Simulation summary

Within PBE+U, Fe₂RuBiO₆ (R3) is found to have a total magnetic moment per atom of 0.10 μB/atom.

Within HSE06@PBE, Ga₄In₄SSe₇ (P3m1) is found to have a calculated band gap of 1.11 eV.

Within PBEsol, Sn₄NbSc (F222) is found to have a density ρ of 7.968 g/cm³, a ⟨dNN⟩ of 2.909 Å, an a of 5.541 Å, a b lattice parameter of 9.425 Å, a lattice constant c of 9.781 Å and a mean distance between the tin site and the 14 closest atoms of 3.242 Å.

Within GW (G₀W₀@PBE), SnHfS₂Se₂ (P3m1) is found to have a calculated direct band gap of 2.071 eV.

CdPb₃SeTe₃ (Pmmm) (uniaxial [010] strain of -1.2%) was studied in LDA, where its σ_uniaxial (tensile > 0) equals -1.588 GPa.

Within PBEsol, CoFe₅Mn₂ (Amm2) is found to have a density ρ of 8.616 g/cm³, a ⟨dNN⟩ of 2.400 Å, an a of 3.924 Å, a b lattice parameter of 5.603 Å, a lattice constant c of 7.855 Å and a mean distance between the cobalt site and the 14 closest atoms of 2.575 Å.

Within PBE, Cd₂SeTe (R3̄m) is found to have a density ρ of 6.900 g/cm³, a ⟨dNN⟩ of 2.928 Å, an a of 4.161 Å and a mean distance between the cadmium site and the 6 closest atoms of 2.963 Å.

Within LDA, Sn3Pb6Si (R3m) is found to have a ΔEf of 0.21 eV atom⁻¹.

Within rev-vdW-DF2, Mo₃WSe₂Te₆ (P3m1) (+1.5% axial strain along [0001] at fixed cross-section) is found to have a calculated direct band gap of 0.872 eV.

Within r2SCAN, Mg₅HgTe₆ (Cm) is found to have a cell volume per atom of 34.0 Å^3/atom.

In2PAs (P-4m2) (+2% biaxial strain in the (110) plane) was studied in PET-OMAD-S (machine-learned potential), where its strain energy equals 4.831 meV per atom and its average in-plane stress (tensile positive) equals 1.441 GPa.

Within r2SCAN, Al₃Ga₂N₄As (Imm2) is found to have a density ρ of 4.580 g/cm³, a ⟨dNN⟩ of 1.983 Å, an a of 3.289 Å, a b lattice parameter of 3.292 Å, a lattice constant c of 23.53 Å and a mean distance between the nitrogen site and the 4 closest atoms of 1.952 Å.

Within rev-vdW-DF2, ZnSnCaO₃ (P4mm) is found to have a cell volume per atom of 15.6 Å^3/atom.

In the lab, unstrained BaTiO3 (tetragonal, P4mm) shows a smallest direct gap of 3.13 eV (single crystal, 298 K, from k^2 extrapolation, optical absorption edge). BaTiO3 (Amm2) (+4.5% uniaxial strain along [100], other dimensions held) was studied in HSE06, where its calculated direct band gap equals 4.164 eV.

Within r2SCAN, CoAgO₂ (R3̄m) (uniaxial [0001] strain of +0.75%) is found to have a calculated band gap of 1.05 eV.

Measurements on SrO (Fm-3m) at ambient pressure find a volume of 17.18 Å³/atom (diffraction). Within r2SCAN, rock-salt SrO (Fm-3m) (at 8 GPa) is found to have a cell volume per atom of 16.1 Å^3/atom.

Within PBE, Sr2HfTaO6 (P4/mmm) is found to have a cell volume per atom of 13.8 Å^3/atom.

Experiment gives unstrained AlH3 (Pnnm) a volume of 9.52 Å³/atom (293 K, diffraction). AlH3 (R-3c) (+2% uniaxial strain along [0001]) was studied in PBEsol, where its cell volume per atom equals 8.0 Å^3/atom.

Cd₅S₄Se (R3m) (+1.6% biaxial strain in (101̄0), no Poisson relaxation) was studied in PBE+D3, where its conduction-band effective mass equals 0.10 mₑ.

Within GW (G₀W₀@PBE), LiOH (P4/nmm) (uniaxial [110] strain of -0.8%) is found to have a calculated direct band gap of 7.468 eV.

Within LAK, an ultrathin sheet of WTe₂ is found to have an ionization energy of 4.68 eV.

Within PBE0@PBE, KAu3S2 (C2/m) (+2.25% uniaxial strain along [001], other dimensions held) is found to have a calculated band gap of 2.76 eV.

As measured, Pd (Fm-3m) has a volume of 14.71 Å³/atom (diffraction). fcc Pd was studied in PBE, where its cell volume per atom equals 15.5 Å^3/atom.

An ultrathin sheet of PtSSe (isotropic in-plane strain of -1.5%) was studied in PBEsol, where its ionization energy equals 5.86 eV.